Simulation summary

According to r2SCAN+rVV10, hexagonal GST (space group No. 164) (applied [1$\bar{1}$00]–[0001] shear of +4.5%) has a mean NN distance of 2.927 Å, a shortest Sb nearest-neighbour distance of 2.992 Å and a first-shell Sb bond distance (max.) of 3.164 Å. Experiment gives Ga0.5In0.5P (alloy, F-43m) a band gap of 1.98 eV. At the evGW0@PBEsol level, ordered Ga$_{0.5}$In$_{0.5}$P (space group No. 156) shows a computed E$_g$^dir of 1.497 eV. At the optB88-vdW level, Co1 Cu1 In1 (space group No. 107) shows a formation enthalpy of 0.22 eV/atom. At the LDA level, Bi1 Cu1 Fe1 (space group No. 129) shows a magnetization M of 0.76 Bohr magnetons per atom. Experiment gives N2 (Pa-3) an optical gap of 8.5 eV (film, 6 K, VUV absorption). At the HSE06+D3(BJ) level, nitrogen (space group No. 2) (-0.75% [010] uniaxial strain) shows a computed E$_g$^dir of 9.219 eV and a direction-averaged hole mass m$_h$ (harmonic mean) of 4.803 m_e. At the HSE06+D3 level, zirconium trisulfide (space group No. 11) (-1.5% [001] uniaxial strain) shows a first-shell Zr bond distance (max.) of 2.714 Å and a strain averaged over the two transverse directions of 0.122 %. At the r²SCAN level, In1 Mn1 Ni1 Rh1 (space group No. 47) shows a density of electronic states g(E) within roughly 0.2 eV on either side of the Fermi level of 0.310 states/eV per atom, an average electron speed at the Fermi level of 5.330 10⁵ m/s, a spin polarization near E$_F$ of 16.41 %, an isotropic shear modulus μ (Hill approximation) of 60.32 GPa, a Hill-averaged Young's modulus of 160.4 GPa and a largest single-site spin moment (m$_{max}$) of 4.102 μ_B. At the HSE06 level, Pb3 S1 Sn3 Te5 (space group No. 8) (-2.4% (001) biaxial strain, out-of-plane dimension fixed) shows a computed E$_g$^dir of 0.607 eV and a mean in-plane stress σ$_∥$ (positive = tensile) of -2.331 GPa. According to AM05+U, Cs2 Ni1 Pd1 Se4 Tl2 (space group No. 25) has a computed E$_g$^dir of 0.617 eV. According to HSE06, arsenopyrite-type iridium pernitride ((100) in-plane biaxial strain of -2.25%) has a first-shell Ir bond distance (max.) of 2.077 Å and a strain perpendicular to the (100) plane of 0.891 %. According to GGA-PBEsol, Au1 Pd1 Sn1 (space group No. 216) (remark: without LO-TO splitting) has a top zone-centre optical mode of 165 cm-1. At the MS-PBEl level, CoNiCl6 (space group P-31m) (+3% uniaxial strain along [0001]) (remark: doubtful: the average over energy may be far from the value at the Fermi level itself, and can even change the other way) shows a density of electronic states g(E) within roughly 0.2 eV on either side of the Fermi level of 0.496 states/eV per atom. At the r²SCAN level, α-Sr$_2$VO$_4$ ((100) in-plane biaxial strain of -1.5%) shows a density of electronic states g(E) within roughly 0.2 eV on either side of the Fermi level of 0.300 states/eV per atom, a spin polarization near E$_F$ of 96.37 %, a largest single-site spin moment (m$_{max}$) of 0.988 μ_B, a total energy per atom referenced to zero strain of 5.658 meV per atom and a mean in-plane stress σ$_∥$ (positive = tensile) of -4.405 GPa. According to SevenNet-l3i5 (machine-learned potential), ordered Mg$_3$Si$_{0.5}$Ge$_{1.5}$ (space group No. 8) has a speed of sound (shear waves, polycrystal) of 1.997 km s⁻¹ and a Θ$_D$ (elastic) of 247.7 K. At the r²SCAN level, zinc hexafluorogermanate (space group No. 163) shows a formation enthalpy of -2.64 eV/atom. According to HISS, C8H7NO2 (space group P21) has a computed band gap of 3.87 eV. According to r²SCAN, CeLaCd3Pb3 (space group P-4m2) (+2.4% biaxial strain in the (100) plane, other dimensions held) has a mean NN distance of 3.387 Å, a shortest Pb nearest-neighbour distance of 3.372 Å and a first-shell Pb bond distance (max.) of 3.516 Å. At the r2SCAN+D3(BJ) level, Ag1 Au1 S2 (space group No. 12) ((010) in-plane biaxial strain of +1.5%) shows an a-axis length of 7.654 Å, a unit cell dimension b of 3.495 Å, a c of 6.673 Å, a crystal density of 7.484 g/cc, a mean NN distance of 2.389 Å and a shortest Au nearest-neighbour distance of 2.372 Å. At the LMBJ level, double perovskite Ba$_2$MoNiO$_6$ (remark: not the ground state) shows a magnetization M of 0.20 Bohr magnetons per atom. According to r2SCAN+rVV10, Rh2RuAl4 (space group R3m) (+1% biaxial strain in the (0001) plane) has a mean atomic volume of 14.5 Å3/atom. At the r²SCAN level, Ge6 Si1 Sn5 (space group No. 156) ((0001) in-plane biaxial strain of -3%) shows a density of electronic states g(E) within roughly 0.4 eV on either side of the Fermi level of 0.076 states/eV per atom, a total energy per atom referenced to zero strain of 23.12 meV per atom and a mean in-plane stress σ$_∥$ (positive = tensile) of -4.559 GPa. At the GGA-PBEsol level, Nd1 Pt2 Si2 (space group No. 139) shows a density of electronic states g(E) within roughly 0.2 eV on either side of the Fermi level of 1.554 states/eV per atom, a spin polarization near E$_F$ of 49.20 % and a largest single-site spin moment (m$_{max}$) of 2.991 μ_B. At the r²SCAN level, Mn3 Mo1 Pd12 (space group No. 123) shows a magnetization M of 0.91 Bohr magnetons per atom. At the GGA-PBEsol level, Ni3 Sn1 Y3 (space group No. 63) (remark: without LO-TO splitting) shows a top zone-centre optical mode of 228 cm-1. At the PET-OMat-S (machine-learned potential) level, Co5 Ge3 Ni1 (space group No. 193) shows an isotropic shear modulus μ (Hill approximation) of 45.88 GPa, a Hill-averaged Young's modulus of 127.4 GPa, an elastic stiffness coefficient c$_{11}$ of 283.7 GPa, an elastic stiffness coefficient c$_{12}$ of 209.8 GPa, an elastic stiffness coefficient c$_{13}$ of 104.2 GPa and an elastic stiffness coefficient c$_{33}$ of 320.3 GPa. According to GGA-PBEsol, cupric oxide (space group No. 160) has a density of electronic states g(E) within roughly 0.2 eV on either side of the Fermi level of 1.166 states/eV per atom. According to PET-MAD-S 1.6 (machine-learned potential), Ag2 Cd1 S3 Si1 Te1 (space group No. 8) has a lowest Γ-point phonon frequency excluding acoustic modes (imaginary reported as negative) of 40.41 cm-1. According to MACE-MPA-0 (machine-learned potential), Al4 Cu1 Ru1 (space group No. 123) ((001) in-plane biaxial strain of +0.75%) has a mean atomic volume of 16.7 Å3/atom. At the r2SCAN+rVV10 level, Ca2 O6 Sn1 Zr1 (space group No. 25) (lattice parameters set to Pb$_2$ZrSnO$_6$ values) shows an effective mass of electrons of 0.42 m_e. According to PET-OMat-S (machine-learned potential), Eu3SnZnTe5 (space group R3m) has a formation enthalpy of -1.09 eV/atom. According to r²SCAN, B6 Nb1 Ta2 (space group No. 166) has a formation enthalpy of -0.69 eV/atom. Experimentally, unstrained SrAl2O4 (P21) has a refractive index of 1.649 (at 589 nm, least principal value). At the GGA-PBEsol level, SrAl2O4 (space group P21) (-1.5% biaxial strain in the (010) plane) shows a photon energy at which the absorption coefficient reaches 10 μm⁻¹ of 5.698 eV, a reflectance R at λ = 589 nm of 7.771 %, a n(589 nm) of 1.773, a k (589 nm) of 0.000, a n(193 nm) of 2.188 and a k (193 nm) of 0.251.